formula & space group & system & theory & remark & result & experiment \\
\hline
orthorhombic Pd6LaSi3 & Pnma & - & r²SCAN & - & density 8.50 g/cm³; energy above competing phases 137 meV/atom; cohesive energy 4.93 eV/atom; states at Fermi level 0.41 per eV per atom & - \\
monoclinic Ge2MoS7 & C2 & - & r²SCAN+rVV10 & - & density 3.40 g/cm³; energy above competing phases 80 meV/atom; cohesive energy 4.02 eV/atom & - \\
cubic Mn3Nb5 & Im-3m & - & r²SCAN & the magnetic order is undecided & net magnetic moment 0.08 μB per atom & - \\
triclinic TiRhCu2O6 & P-1 & - & r²SCAN & the magnetic order is undecided & largest atomic moment 0.52 μB; magnetisation 0.11 T; size of the spin polarisation at Fermi level 100 %; lead of parallel spins over the best other order 1 meV per magnetic atom & - \\
L10 PtFe & - & - & r²SCAN & - & formation energy -0.34 eV per atom & formation enthalpy -45.9 kJ/mol (give or take 0.02) \\
orthorhombic Fe3Y2CaC6 & Amm2 & - & r²SCAN & - & formation energy -0.20 eV per atom & - \\
ZnGa2As2 & R3m & - & r²SCAN+rVV10 & - & energy above competing phases 89 meV/atom; cohesive energy 3.04 eV/atom; states at Fermi level 0.09 per eV per atom & - \\
monoclinic Sn4CrTi2 & P2_1/m & spin-restricted & r²SCAN & - & density 7.38 g/cm³; cohesive energy 3.72 eV/atom; states at Fermi level 0.612 per eV per atom & - \\
monoclinic Pt2Se & P2_1/m & - & r²SCAN+rVV10 & - & density 13.62 g/cm³; energy above competing phases 248 meV/atom; cohesive energy 5.01 eV/atom; states at Fermi level 0.67 per eV per atom & - \\
InGa5N4 & P3m1 & - & r²SCAN & - & density 6.31 g/cm³; energy above competing phases 23 meV/atom; cohesive energy 4.07 eV/atom; states at Fermi level 0.08 per eV per atom & - \\
Mg5Co2Ni6Zn3 & R-3m & double counting: fixed, bands: pbesol, kelvin: 600 & PBEsol+DMFT at 600 K with a fixed double counting & - & magnetic ions' share of the states at the poorer edge of the gap by DMFT, taken as 0 if there is no gap or a wide band sets it 0.00 % & - \\
trigonal Ga2ScN3 & P3m1 & - & r²SCAN & - & density 5.49 g/cm³; energy above competing phases 35 meV/atom; cohesive energy 5.14 eV/atom; states at Fermi level 0.07 per eV per atom & - \\
orthorhombic Zr3O & Cmmm & (021) face & r²SCAN & - & work function 3.65 eV & - \\
hexagonal Fe8MgThB2 & P6/mmm & - & r²SCAN & - & largest atomic moment 2.79 μB; magnetisation 1.33 T; size of the spin polarisation at Fermi level 26 %; lead of parallel spins over the best other order 41 meV per magnetic atom & - \\
tetragonal AlYAs2 & I4_1/amd & - & r²SCAN+rVV10 & - & volume 21.8 Å³ per atom & - \\
monoclinic NbSe & C2/m & - & r²SCAN+rVV10 & - & density 7.35 g/cm³; energy above competing phases 53 meV/atom; cohesive energy 5.60 eV/atom; states at Fermi level 0.41 per eV per atom & - \\
NiPd3Cu2 & P-3m1 & - & PBEsol & the magnetic order is undecided & largest atomic moment 0.82 μB; magnetisation 0.16 T; size of the spin polarisation at Fermi level 59 %; lead of parallel spins over the best other order 0.0 meV per magnetic atom & - \\
K4HgP2 & R-3m & - & HSE06 & - & calculated band gap 1.70 eV & - \\
La4Cu3MoO12 & P21/m & - & r²SCAN+DMFT at 600 K & - & magnetic ions' share of the states at the poorer edge of the gap by DMFT, taken as 0 if there is no gap or a wide band sets it 12 % & - \\
tetragonal Ga4PdMn & I4/mmm & (321) face & r²SCAN & - & surface energy 1.04 J/m² & - \\
tetragonal ordered Mg0.25Zn0.75Se & I-42m & - & HSE06, with r²SCAN's spin-orbit correction & - & calculated band gap in the cell 2.50 eV & - \\
chalcopyrite AlCuSe2 & - & - & HSE06 & - & calculated band gap 2.33 eV & band gap 2.67 eV (295 K) \\
triclinic SnV & P-1 & - & r²SCAN & - & volume 18.8 Å³ per atom & - \\
monoclinic NiNb3Si2 & P2_1/m & - & r²SCAN & - & calculated band gap 0.00 eV & - \\